First-principles data

According to HSE06, trigonal CuS2Sc [P3m1] has a theoretical band gap of 2.0 eV. Experimentally, it has a band gap of 1.8 eV (optical absorption). According to PBEsol, monoclinic Co4IrRh2(100) surface [C2/m] (film thickness 8.5 Å) has a theoretical band gap of 0.0 eV. According to HSE06, a (0001) film of MgAg3 (about 7 Å thick, with Cd for the outermost Ag) has a theoretical band gap of 0.0 eV. According to HSE06, tetragonal CoHf4Zr [P4/mmm] has a theoretical band gap of 0.0 eV. According to N12-SX, hexagonal H3O3Y(10-10) surface [P63/m] (film thickness 10.8 Å) has a theoretical band gap of 5.4 eV. According to HSE06, tetragonal Bi2CoTi4(101) surface [I4/mcm] (film thickness 10.9 Å) has a theoretical band gap of 0.0 eV. According to HSE06@PBE, cubic AsB(110) surface [F-43m] (film thickness 22.0 Å) has a theoretical band gap of 1.0 eV. As measured, AsB (cubic, F-43m) has a band gap of 2.1 eV (single crystal, (110) face, approximate, interior of cleaved surface, p-type, possible tip-induced band bending, scanning tunnelling spectroscopy). According to r2SCAN+SOC, tetragonal Hf2In5(100) surface [P4/mbm] (film thickness 15.3 Å) has a theoretical band gap of 0.0 eV.